1. NbRuZn$_2$ (P4/mmm): SCAN mean density of states in a window of roughly ±0.2 eV centred on E$_F$ 0.601 states/eV per atom, mean Fermi speed 5.553 10⁵ m/s
2. Ba2HfZrP4 (P2/m): BLYP mean density of states in a window of roughly ±0.2 eV centred on E$_F$ 0.145 states/eV per atom
3. Ta2NbWCu2 (Cmmm): DFT-PBEsol mean density of states in a window of roughly ±0.2 eV centred on E$_F$ 0.644 states/eV per atom, directionally averaged bare plasma frequency 4.041 eV, ρ$_{0λ}$ averaged over transport directions 12.18 10⁻¹⁶ Ω m²
4. B2 RhAl (Pm-3m): DFT-PBEsol mean density of states in a window of roughly ±0.2 eV centred on E$_F$ 0.282 states/eV per atom, mean Fermi speed 5.014 10⁵ m/s
5. Pt2Pd2Zn (Immm): DFT-HSE06 mean density of states in a window of roughly ±0.2 eV centred on E$_F$ 0.582 states/eV per atom
6. PtSeTe (P-3m1): BEEF-vdW mean density of states in a window of roughly ±0.2 eV centred on E$_F$ 0.402 states/eV per atom
7. BaSrPtI (P21/m): HSEsol mean density of states in a window of roughly ±0.2 eV centred on E$_F$ 0.312 states/eV per atom
8. RbAgAsCl6 (C2): DFT (LDA) (remark: doubtful: the average over energy may be far from the value at the Fermi level itself, and can even change the other way) mean density of states in a window of roughly ±0.2 eV centred on E$_F$ 0.573 states/eV per atom
9. PtNiGeSi (Pmm2): SOGGA mean density of states in a window of roughly ±0.2 eV centred on E$_F$ 0.250 states/eV per atom, mean Fermi speed 6.217 10⁵ m/s, G$_{VRH}$ 60.47 GPa, Hill Young's modulus E$_H$ 163.4 GPa, ν$_{VRH}$ 0.351, longitudinal sound speed in the polycrystalline material 4.909 km/s
10. Al3NPSb (P3m1): WC (remark: doubtful) mean density of states in a window of roughly ±0.2 eV centred on E$_F$ 0.217 states/eV per atom
11. Ta$_2$W$_3$C$_5$ (Amm2): DFT-r2SCAN mean density of states in a window of roughly ±0.2 eV centred on E$_F$ 0.500 states/eV per atom
12. Cr$_7$Al$_2$ (P-3m1): OFR2 mean density of states in a window of roughly ±0.2 eV centred on E$_F$ 0.748 states/eV per atom
13. Ti$_3$Mo$_2$Pd (P4/mmm): BLYP mean density of states in a window of roughly ±0.2 eV centred on E$_F$ 1.055 states/eV per atom
14. Nb$_2$Ti$_2$CN$_2$ (Imm2), on the lattice of Nb2Mo2CN2: SG4 mean density of states in a window of roughly ±0.2 eV centred on E$_F$ 0.480 states/eV per atom
15. Ba$_2$IrPdO$_6$ (Fm-3m): TM (remark: not the ground state) mean density of states in a window of roughly ±0.2 eV centred on E$_F$ 1.328 states/eV per atom
16. fluorite-type NiSi$_2$, +3.6% biaxial strain in the (111) plane, other dimensions held: r2SCAN+rVV10 mean density of states in a window of roughly ±0.2 eV centred on E$_F$ 0.293 states/eV per atom, mean Fermi speed 6.760 10⁵ m/s, directionally averaged bare plasma frequency 5.567 eV, Drude ħω_p (ab-plane component) 5.689 eV, Drude plasma energy ħω_p along the c axis 5.315 eV, ρ$_{0λ}$ averaged over transport directions 13.11 10⁻¹⁶ Ω m²; vs measured: unstrained NiSi2 (Fm-3m): plasma energy 4.6 eV (Drude fit to optical constants); unstrained NiSi2 (Fm-3m): plasma energy 4.6 eV
17. AlAgCu$_2$ (P4mm): HSE12s+SOC mean density of states in a window of roughly ±0.2 eV centred on E$_F$ 0.214 states/eV per atom, mean Fermi speed 12.52 10⁵ m/s
18. Au$_2$AgSi (R-3m): DFT-PBEsol mean density of states in a window of roughly ±0.2 eV centred on E$_F$ 0.320 states/eV per atom, mean Fermi speed 9.138 10⁵ m/s, G$_{VRH}$ 22.77 GPa, Hill Young's modulus E$_H$ 64.53 GPa, elastic constant C$_{11}$ 139.5 GPa, elastic constant C$_{12}$ 108.1 GPa
19. SrCdZn$_2$In (Imm2): DFT-HSE06 mean density of states in a window of roughly ±0.2 eV centred on E$_F$ 0.381 states/eV per atom
20. Ni$_3$Co$_2$Cu (P-3m1): DFT-r2SCAN mean density of states in a window of roughly ±0.2 eV centred on E$_F$ 1.005 states/eV per atom, spin polarisation in the vicinity of the Fermi level -68.99 %, highest spin magnetic moment among all atomic sites 2.095 μ_B
21. Zr$_2$WS$_6$ (C2/m): DFT-HSE06 mean density of states in a window of roughly ±0.2 eV centred on E$_F$ 0.416 states/eV per atom
22. SiS (Cmc21), +3% biaxial strain in the (010) plane, other dimensions held: DFT (LDA) (remark: doubtful: the cell's symmetry or starting geometry may have kept it from a lower structure) mean density of states in a window of roughly ±0.2 eV centred on E$_F$ 0.058 states/eV per atom, strain energy per atom 16.57 meV atom⁻¹, mean in-plane normal stress in the tension-positive convention 3.820 GPa
23. Zr$_2$Ti$_2$PbSb (I4mm): WC mean density of states in a window of roughly ±0.2 eV centred on E$_F$ 0.879 states/eV per atom
24. Zr$_2$NbIr (Ama2): DFT-r2SCAN mean density of states in a window of roughly ±0.2 eV centred on E$_F$ 0.927 states/eV per atom
25. Ti2Te (P63/mmc), on the lattice of Pt2Te: DFT-PBEsol mean density of states in a window of roughly ±0.2 eV centred on E$_F$ 1.276 states/eV per atom, spin polarisation in the vicinity of the Fermi level 0.08 %, highest spin magnetic moment among all atomic sites 0.590 μ_B
26. La$_2$C (P-3m1), on the lattice of Y2C: DFT-PBEsol mean density of states in a window of roughly ±0.2 eV centred on E$_F$ 0.611 states/eV per atom, mean Fermi speed 3.207 10⁵ m/s, directionally averaged bare plasma frequency 2.946 eV, Drude ħω_p (ab-plane component) 2.818 eV, Drude plasma energy ħω_p along the c axis 3.185 eV, ρ$_{0λ}$ averaged over transport directions 22.32 10⁻¹⁶ Ω m²
27. ordered Zr$_{0.5}$Hf$_{1.5}$AlC (P3m1), on the lattice of ZrNb3Al2C2: DFT-HSE06 mean density of states in a window of roughly ±0.2 eV centred on E$_F$ 0.264 states/eV per atom
28. SrAg2Si2 (I4/mmm), on the lattice of SrAg2Zn2: LDA (VWN) mean density of states in a window of roughly ±0.2 eV centred on E$_F$ 0.348 states/eV per atom
29. CoNi$_2$Ga$_3$ (P4/mmm): PBEsol+SOC mean density of states in a window of roughly ±0.2 eV centred on E$_F$ 0.551 states/eV per atom
30. Sr$_2$CdSi (Amm2): DFT-r2SCAN mean density of states in a window of roughly ±0.2 eV centred on E$_F$ 0.611 states/eV per atom, mean Fermi speed 2.490 10⁵ m/s, directionally averaged bare plasma frequency 1.942 eV, ρ$_{0λ}$ averaged over transport directions 38.27 10⁻¹⁶ Ω m²
31. YHfZr$_2$N (P4/mmm), on the lattice of ScHfZr2N: MS2 mean density of states in a window of roughly ±0.2 eV centred on E$_F$ 0.939 states/eV per atom
32. Sc$_3$As$_2$S (Immm), -3% biaxial strain in the (100) plane, other dimensions held: DFT-HSE06 (remark: doubtful: the average over energy may be far from the value at the Fermi level itself, and can even change the other way) mean density of states in a window of roughly ±0.2 eV centred on E$_F$ 0.212 states/eV per atom